Calculated properties

Q: What does EAM (force field) give for Cu5Ni3 in No. 8 (+2.25% isotropic strain within the (001) plane)?
A: The volume is 11.9 Å³/atom.

Task: estimate the DFT-PBEsol result for AlGaO3 in No. 146 (+1% isotropic strain within the (0001) plane).
Answer: calculated band gap 3.70 eV
In the lab, AlGaO3 (alloy, R-3c) shows a band gap of 6.45 eV (film, XPS energy-loss onset).

Q: What does DFT-PBE give for TiZrSr2O6 in No. 87?
A: The calculated band gap is 2.76 eV.

Q: What does PET-OMAD-S (machine-learned potential) give for zinc silicon nitride (ZnSiN2) in No. 156?
A: The formation energy is -0.62 eV/atom.

Q: What does DFT-PBEsol give for TaTiBa2O6 in No. 123 (+2.4% isotropic strain within the (100) plane)?
A: The density of states within about 0.2 eV of the Fermi level is 0.236 states/eV per atom, the energy relative to the unstrained cell is 15.97 meV/atom and the mean in-plane stress, positive in tension is 7.872 GPa.

Task: estimate the DFT-PBE result for W6C5 in No. 12.
Answer: density 15.92 g/cm³, mean distance to the nearest neighbour 2.155 Å, lattice constant a 5.302 Å, lattice constant b 9.187 Å, lattice constant c 5.280 Å and β of the conventional cell 109.4 °

Task: estimate the MACE-MPA-0 (machine-learned potential) result for AlIr in No. 156 ((0001) in-plane biaxial strain of -3%, no out-of-plane cell relaxation).
Answer: energy relative to the unstrained cell 41.76 meV/atom and mean in-plane stress, positive in tension -17.57 GPa

Q: What does rev-vdW-DF2 give for GaInSe2 in No. 130?
A: The formation energy is -0.53 eV/atom.